First-principles data

Ba3ZrPbSnO9 [Amm2] by DFT (PBEsol) -> hole effective mass (harmonic mean over directions) 1.148 m0
Au [Im-3m] by EAM (force field) -> V/N 17 Å³ per atom [lab value: Au (Fm-3m): volume = 16.88 Å³/atom (293 K, diffraction)]
Mg2SnSiO6 [R3] by r2SCAN meta-GGA -> mass density 4.870 g cm⁻³, ⟨d_NN⟩ 1.878 angstrom, cell parameter a 5.029 angstrom, unit-cell parameter c 13.61 angstrom, ⟨d⟩ from the Sn site to its 6 NNs 2.066 angstrom
PbZnSSe [Pmm2] by rSCAN (remark: doubtful: it includes the strain energy of another functional's geometry) -> formation enthalpy -0.6 eV per atom
SnZrSr₂O₆ [P4/m], -0.5% biaxial strain in the (110) plane by rigid-ion Morse (force field) -> V/N 14 Å³ per atom
VBiPb₂O₆ [P4/mmm] by PBE+rVV10L+U (remark: not the ground state) -> magnetic moment 0.1 μB/atom
GaSe, atomically thin sheet, +1.5% uniaxial strain along a shortest lattice vector by DFT (PBEsol) (remark: without LO-TO splitting) -> highest Γ-point phonon frequency 310 1/cm
Ga₂Ti₂CeSb [P4mm], at 2 GPa by SCAN -> computed E_g 0.0 eV
InY₅N₆ [P2/m] by r2SCAN meta-GGA -> computed E_g 1.1 eV
SiGe [P2₁/m], +1% biaxial strain in the (001) plane by MACE-MPA-0 (machine-learned potential) -> lowest ω_opt(Γ) (< 0 if imaginary) 91.20 1/cm
NiCo₂Si₆ [P3̄m1], -1.5% biaxial strain in the (0001) plane, other dimensions held by DFT (PBEsol) -> electronic density of states near the Fermi level (within about 0.2 eV) 0.226 states/eV per atom, mean in-plane stress (negative in compression) -7.136 GPa
GeSi3 [P-4m2], -1% biaxial strain in the (100) plane by DFT (PBEsol) -> unit-cell parameter c 5.425 angstrom, mass density 3.207 g cm⁻³, ⟨d_NN⟩ 2.352 angstrom, distance from silicon to the closest atom in its first coordination shell 2.341 angstrom, distance from Si to its farthest first-shell neighbor 2.384 angstrom, ε_zz (z normal to the (100) plane) 0.550 %
SnSi₂O₆ [C2], at 6 GPa by PBE0 -> computed E_g 5.9 eV
CuIr [P4/mmm] by DFT (PBE) (remark: doubtful: it includes the strain energy of another functional's geometry) -> formation enthalpy 0.3 eV per atom
Ge₃Si₃N₈ [Cc], -1.2% biaxial strain in the (001) plane by DFT (PBE) -> V/N 11 Å³ per atom
hcp Cu [P63/mmc], +2% biaxial strain in the (0001) plane by GFN1-xTB (tight binding) -> ΔE vs. the undeformed cell 3.515 meV per atom, mean in-plane stress (negative in compression) 1.718 GPa
α-Ta₅Si₃, started as Fmmm by DFT (PBE) (remark: doubtful: it includes the strain energy of another functional's geometry) -> formation enthalpy -0.6 eV per atom [lab value: formation enthalpy = -76 kcal/mol (298 K)]
WZrN [P3m1] by DFT (PBE) -> V/N 14 Å³ per atom
C [Fd3̄m] by DFT (PBE) -> V/N 6 Å³ per atom [lab value: volume = 5.67 Å³/atom (313 K, diffraction)]
MnTi₂Ca₂O₈ [C2/m] by r2SCAN meta-GGA -> computed E_g 2.7 eV
GeSi₂ [Cm] by HSE06 hybrid DFT -> computed E_g 1.0 eV
NaBiZr2O6 [P4mm] by DFT (PBE) (remark: doubtful) -> hole effective mass (harmonic mean over directions) 1.899 m0
MoVAs₂ [P3m1] by DFT-LDA -> V/N 15 Å³ per atom
SiZrO4 [I-4m2], -1.2% biaxial strain in the (001) plane by SevenNet-l3i5 (machine-learned potential) -> lowest ω_opt(Γ) (< 0 if imaginary) 100.2 1/cm